1. CS2 (Cmce): BEEF-vdW (remark: without LO-TO splitting) top optical phonon 1537 cm-1; vs measured: highest zone-centre phonon 1530 cm⁻¹ (ATR infrared)
2. intermetallic TiWAl6 (#12), [100] axis strained uniaxially by +1%: EAM (force field) (remark: doubtful: it relaxed to a cell whose proportions differ from the given one's by over 8%) volume 16.9 Å³/atom
3. Ba2CdN2 (barium cadmium nitride) (#139), [110] axis strained uniaxially by +0.5%: r²SCAN energy relative to the unstrained cell 0.084 meV/atom, uniaxial stress, positive in tension 0.372 GPa
4. naphthalene (#14), under 1 GPa pressure: DD-RSH-CAM calculated band gap 5.15 eV; vs measured: C10H8 (P21/c) at ambient pressure: band gap 5.0 eV (lower end of the quoted range of measured gaps)
5. VMn2 (I4/mmm): r²SCAN energy of formation 0.15 eV/atom
6. downeyite (selenium(IV) oxide), [100] axis strained uniaxially by -1.2%: HSE06+D3(BJ) onset of strong absorption (10 per μm) 5.438 eV, reflectance at 589 nm 11.37 %, refractive index at 589 nm 2.018, extinction coefficient at 589 nm 0.000, refractive index at 193 nm 2.773, extinction coefficient at 193 nm 1.176; vs measured: unstrained SeO2 (P42/mbc): refractive index 1.76 (at 589 nm)
7. BaSn2Te3 (barium tin telluride) (#164), ordering with P3m1 symmetry, 33% of pairs unlike: r²SCAN energy of formation -0.83 eV/atom
8. InGa6As7 (indium gallium arsenide) (#160): PET-OMat-S (machine-learned potential) bulk modulus 56 GPa